formula & space group & system & method & remark & maximum zone-center phonon frequency (no LO-TO splitting) [cm⁻¹] & expt. \\
\hline
ZrPdSi2 & Pmn21 & - & PET-OMat-S (machine-learned potential) & without LO-TO splitting & 349 & - \\
cubic perovskite KMgF3 & Pm-3m & +3.6% biaxial strain in the (001) plane, other dimensions held & PBE & without LO-TO splitting & 423 & KMgF3 (Pm-3m): highest zone-centre phonon = 457 cm⁻¹ (at room temperature, by far-infrared reflectivity, on a single crystal) \\
Sr2CaGa3Si3H3 & R3 & - & r2SCAN & without LO-TO splitting & 1175 & - \\
PtAgCu2 & P2 & - & MACE-MPA-0 (machine-learned potential) & without LO-TO splitting & 212 & - \\
ordered Ge0.125Si0.875 & Amm2 & P = 3 GPa & PET-OMAD-S (machine-learned potential) & without LO-TO splitting & 515 & - \\
titanium nitride & - & (110) biaxial strain, ε = -0.75% & PET-OMat-S (machine-learned potential) & without LO-TO splitting & 509 & - \\
cubic perovskite magnesium titanate & - & - & PBE & without LO-TO splitting & 615 & MgTiO3 (R-3): highest zone-centre phonon = 714 cm⁻¹ (powder, 293 K, Raman spectroscopy) \\
ordered Sn0.5Si0.5O2 & Cmmm & (001)-plane biaxial strain: +3%, cell clamped out of plane & PBEsol & without LO-TO splitting & 750 & - \\
ordered W0.5Mo0.5Te2 & P-6m2 & - & optB88-vdW & without LO-TO splitting & 271 & - \\
zinc tin phosphide & P-4m2 & - & optB88-vdW & without LO-TO splitting & 317 & - \\
Hf2ZrO6 & Immm & - & r2SCAN & without LO-TO splitting & 675 & - \\
AgGa2As2 & Cmmm & - & PET-OMat-S (machine-learned potential) & without LO-TO splitting & 148 & - \\
YIn2BN4 & I4/mmm & - & PET-OMAD-S (machine-learned potential) & without LO-TO splitting & 963 & - \\
PbZnSeTe & Pmm2 & - & PBE+D3(BJ) & without LO-TO splitting & 205 & - \\
silver copper sulfide & Cmcm & (001)-plane biaxial strain: +3%, cell clamped out of plane & PBEsol & doubtful: it relaxed to a cell whose proportions differ from the given one's by over 8%; without LO-TO splitting & 289 & - \\
Ca4GaSb & R-3m & - & PET-MAD-S 1.6 (machine-learned potential) & without LO-TO splitting & 182 & - \\
ordered InP0.5As0.5 & P3m1 & - & PBE & without LO-TO splitting & 308 & - \\
Al6P5N & P31m & - & PBEsol & without LO-TO splitting & 603 & - \\
GaAl3P2As2 & Pm & +0.8% uniaxial strain along [001] & PBEsol & without LO-TO splitting & 415 & - \\
LiPdO6Cl & P312 & - & PET-OMAD-S (machine-learned potential) & without LO-TO splitting & 716 & - \\
NaTlIn2C2 & P-6m2 & - & PBE & without LO-TO splitting & 493 & - \\
BaAl2SnO6 & R32 & - & SevenNet-0+D3(BJ) (machine-learned potential) & without LO-TO splitting & 745 & - \\
In3AlAs3Bi & Amm2 & - & PET-OMat-S (machine-learned potential) & without LO-TO splitting & 278 & - \\
wurtzite InAs & P63mc & +1% biaxial strain in the (0001) plane & PBE & without LO-TO splitting & 195 & InAs (P63mc): highest zone-centre phonon = 217.2 cm⁻¹ (nanostructure, 78 K, Raman scattering) \\